Simulation summary

r2SCAN+D3(BJ) run on C16H6F4N2O2 in P2_1/c, No. 14, at 4 GPa (remark: doubtful: two programs disagree under rVV10) finished: mean electron mass = 3.96 m_e
M06-2X run on GaAl7P2As6 in Pm finished: calculated smallest direct gap = 4.205 eV
HSE06 run on Au2Pt7 in P-31m, No. 162 finished: lowest optical phonon at the zone centre (negative if imaginary) = 58.35 cm⁻¹
LDA run on CrIr6V in P4/mmm, No. 123 finished: energy of formation = -0.33 eV/atom
r2SCAN run on ordered Al0.5Ga0.5N in P3m1, No. 156, +1.2% uniaxial strain along [11-20] finished: calculated band gap = 2.82 eV
r2SCAN run on CuPPtTe2 in Cmc2_1, No. 36 finished: volume = 21.6 Å³/atom
HSE06 run on gamma-N4Si3 in Fd-3m, No. 227, -1.6% uniaxial strain along [110] finished: calculated smallest direct gap = 4.656 eV, energy relative to the unstrained cell = 4.658 meV/atom, uniaxial stress, positive in tension = -11.33 GPa; vs observed: unstrained N4Si3 (Fd-3m): band gap 5.05 eV
PET-OMAD-S (machine-learned potential) run on PtF4 in I41md, +1.5% uniaxial strain along [110], other dimensions held finished: energy relative to the unstrained cell = 0.499 meV/atom, uniaxial stress, positive in tension = 1.196 GPa
r2SCAN run on Mg5TeSe4 in Immm, +2% biaxial strain in the (100) plane, other dimensions held (remark: doubtful) finished: mean electron mass = 0.29 m_e
PBEsol run on Fe2Si in P-3m1, No. 164, -1% biaxial strain in the (0001) plane finished: strain normal to the (0001) plane = 0.663 %
HSE06 run on CrI3Rb in C2/m, No. 12 finished: calculated band gap = 2.05 eV
rev-vdW-DF2 run on SeSnTe in P3m1, No. 156 finished: volume = 28.4 Å³/atom
r2SCAN run on YbPd2Pt in P4/mmm, +1.6% biaxial strain in the (001) plane, other dimensions held (remark: doubtful) finished: mean distance to the nearest neighbour = 2.894 Å, shortest distance from Yb to its first shell of neighbours = 2.894 Å
r2SCAN+D3(BJ) run on C7H4F2Se in P21/m finished: shear modulus (Hill average) = 3.00 GPa, Young's modulus (Hill average) = 8.05 GPa, Poisson's ratio (Hill average) = 0.342
MACE-MPA-0 (machine-learned potential) run on Co2Mn3Ni7 in Pmmm, No. 47, at 8 GPa finished: volume = 11.0 Å³/atom
SCAN0 run on GaIn5P3Sb3 in Pmm2, No. 25 (remark: doubtful: the step to a band edge, which was taken from another method's bands, may not hold here) finished: calculated smallest direct gap = 0.990 eV